Simulation summary

1. Sr2BeGa2Si (P-6m2): r2SCAN meta-GGA average volume per atom 23.7 Å³ per atom
2. NaAlSeS (Pna21): r2SCAN meta-GGA average volume per atom 24.8 Å³ per atom
3. NaAsF6 (P1): r2SCAN meta-GGA average volume per atom 14.0 Å³ per atom
4. GaSn2TaO8 (P2): r2SCAN meta-GGA average volume per atom 11.3 Å³ per atom
5. RbC2O2 (I4/mmm): r2SCAN meta-GGA average volume per atom 17.8 Å³ per atom
6. VGa3 (I4/mmm): DFT (PBE) average volume per atom 14.9 Å³ per atom
7. KNa2BP2 (Pnnm): r²SCAN+rVV10 average volume per atom 25.2 Å³ per atom
8. MgPt5Si (P4/mmm): r2SCAN meta-GGA average volume per atom 15.4 Å³ per atom
9. LiGa2Al2 (I4/mmm): r2SCAN meta-GGA average volume per atom 16.1 Å³ per atom
10. Sr(OH)F (Pmn2_1): r2SCAN meta-GGA average volume per atom 14.5 Å³ per atom
11. ScAl3C3 (P6_3/mmc): r2SCAN meta-GGA average volume per atom 11.6 Å³ per atom [experiment: volume = 11.68 Å³/atom (diffraction)]
12. gamma′-V2O5 (Pnma), spin polarization neglected: r2SCAN meta-GGA average volume per atom 13.8 Å³ per atom [experiment: V2O5 (Pmmn): volume = 12.80 Å³/atom (292 K, diffraction)]